InTe (indium(II) telluride) [Cm] | HSE06+D3 | theoretical band gap E$_g$: 1.02 eV [measured: InTe (I4/mcm): band gap = 0.22 eV (polycrystal, optical absorption)]
Nb$_2$HfO$_4$ [I4$_1$/amd], in the unit cell of HfV$_2$O$_4$ | DFT-r2SCAN | mean distance to the closest neighbouring atom: 2.080 angstrom | average nearest-neighbor distance at the 6-coordinate Nb site: 2.175 angstrom
Ga$_2$S$_3$ (digallium trisulfide) [I4$_1$md] | DFT-r2SCAN | a-axis lattice constant: 6.778 angstrom | lattice constant c: 10.64 angstrom | density ρ: 3.201 g/cm3 | mean distance to the closest neighbouring atom: 2.248 angstrom | avg. distance from S to its 2 NNs: 2.284 angstrom [measured: Ga2S3 (Cc): density = 3.65 g/cm³ (298 K)]
CuFeBa$_4$O$_6$ [C2/m] | DFT-HSE06 | directionally averaged hole effective mass (harmonic mean): 1.251 mₑ | largest on-site spin moment: 2.667 μB
AlSBr [P3m1] | PBEsol+D3(BJ) | theoretical band gap E$_g$: 3.00 eV
AuPd$_2$RhMg$_4$ [R$\bar{3}$m], -1% uniaxial strain parallel to [0001] | DFT-r2SCAN | volume per atom: 15.7 Å³ per atom
WV$_4$Zr [F$\bar{4}$3m], in the unit cell of TiV$_4$W | DFT-HSE06 | DOS near E$_F$ (about ±0.2 eV): 1.002 states/eV per atom
GaAlPt$_5$ [P4/mmm] | MS-PBEl | DOS near E$_F$ (about ±0.2 eV): 0.687 states/eV per atom